First-principles data

formula, space group, case, theory, cell volume per atom [Å3/atom], experimental value
NbWS2Se2, P-6m2, -, optB88-vdW, 20, -
InLiPI, R3m, -, DFT (PBEsol), 24, -
bct In, -, +3.6% biaxial strain in the (001) plane, PET-MAD-S 1.6 (machine-learned potential), 27, unstrained In (I4/mmm): volume 26.02 Å³/atom (diffraction)
ZnPbSeTe, Pmm2, -, PBE+D3(BJ), 29, -